DFT results

MgZrN2 (R-3m) by HSE06@PBE -> calculated min. direct gap 3.336 eV
rocksalt zirconium nitride by DFT (PBEsol) -> bulk modulus B0 270 GPa; vs lab value: bulk modulus 248 GPa
Fe3CoNi8 (Cmmm), neutral Ni vacancy (site 1 of 3), 24-atom cell by DFT (PBE) -> avg. 1NN radial relaxation around the defect (+ outward, − inward) -0.023 Å, largest displacement of a host atom 0.066 Å
β-tellurium dioxide, 2D form, 2-layer by PBE+D3(BJ) -> average nearest-neighbor distance 1.938 Å, geometric thickness (center to center of the outermost atoms) 10.06 Å, average spacing between neighboring layers 6.010 Å
Al1 As5 Ga4 (R3m), neutral antisite gallium on the arsenic sublattice (Ga_{As}) (site 1 of 5), 30 atoms/cell by DFT (PBE) -> avg. 1NN radial relaxation around the defect (+ outward, − inward) -0.001 Å, largest displacement of a host atom 0.052 Å
chalcopyrite AgGaSe2 (I-42d), (110) surface, 6.3 Å film by DFT (LDA) (remark: doubtful: it includes the strain energy of another functional's geometry) -> E_surf 0.4 J/m²
Al2 N3 Sc1 (Immm), neutral antisite scandium on the aluminum sublattice (Sc_{Al}), supercell size: 30 atoms, reference: pure elements by MACE-MPA-0 (machine-learned potential) -> defect formation enthalpy ΔHf -1.2 eV
monoclinic cobalt diantimonide by DFT (PBE) -> calculated E_gap 0.0 eV; vs lab value: band gap 0.17 eV (thermal gap)
S3 Se1 Sn2 (P-3m1), 2D form, 1 ML by PBE0@PBE -> E_vac − E_VBM 7.4 eV
Hf1 O6 Sr2 Ti1 (P4/mbm) by DFT (PBEsol) -> unit-cell parameter a 5.601 Å, c-axis length 8.026 Å, mass density 6.562 g/cm^3, average nearest-neighbor distance 2.108 Å, average nearest-neighbor distance around Ti (CN = 6) 1.968 Å
HfSiO4 (Pmn21), (100) surface, 4.5 Å film by DFT (PBEsol) -> E_vac − E_VBM 6.5 eV
CuPt-ordered InGaSb2 (11-20) surface (R3m), film 6.7 angstroms in thickness by PET-OMat-S+D3(BJ) (machine-learned potential) -> E_surf 0.6 J/m²
orthorhombic perovskite calcium manganite (100) surface, film 10.7 angstroms in thickness by DFT (LDA) (remark: not the ground state) -> maximum site-projected spin moment 2.892 μB
ZrTi2N3 (Immm), (001) surface, 18.6 Å film by DFT (LDA) -> electronic DOS in a window of about ±0.2 eV centered on the Fermi energy 0.441 states/eV per atom
Al1 C2 Li1 O6 (R-3) by HSE06@PBE -> calculated largest Eg near the Fermi energy 6.907 eV, calculated HOMO-LUMO energy gap ΔEHL 6.907 eV
Ge2 Mo1 Si4 W2 (010) surface (Imm2), film 9.8 angstroms in thickness by DFT (PBE) -> electronic DOS in a window of about ±0.2 eV centered on the Fermi energy 0.569 states/eV per atom
Ag1 Au1 (11-20) surface (P-6m2), film 8.6 angstroms in thickness by SevenNet-0 (machine-learned potential) -> E_surf 0.9 J/m²
Cu3 Sn1 (Pmmn) by WC -> calculated E_gap 0.0 eV; vs lab value: Cu3 Sn1 (Cmcm): band gap 0 eV (metallic, no gap)
CdZnTe2 (R3m), neutral Cd-on-Te antisite (next to 1 Cd and 3 Zn), 28-atom cell by DFT (PBE) (remark: doubtful) -> net spin magnetization integrated over the cell 0.500 μB, maximum site-projected spin moment 0.030 μB
Ga2 Li1 Pt1 (Fm-3m), zinc incorporated on the gallium sublattice (Zn_{Ga}), 1/16 substitution by AM05 -> electronic DOS in a window of about ±0.4 eV centered on the Fermi energy 0.234 states/eV per atom
monoclinic sodium carbonate, boron incorporated on the carbon sublattice (B_{C}), with 25% boron by HSEsol -> calculated largest Eg near the Fermi energy 4.250 eV, calculated HOMO-LUMO energy gap ΔEHL 1.280 eV, net spin magnetization integrated over the cell 1 μB, maximum site-projected spin moment 0.259 μB
Al1 N2 Sc1 (P3m1) by revPBE -> calculated E_gap 3.4 eV
WMoS4 (P-6m2), Sb substituting for W, 1 in 4 by PBE+D3(BJ) -> energy of substitution 5.5 eV
As1 Na1 Zn1 (P4/nmm) by PBE0 -> calculated largest Eg near the Fermi energy 1.912 eV, calculated HOMO-LUMO energy gap ΔEHL 1.912 eV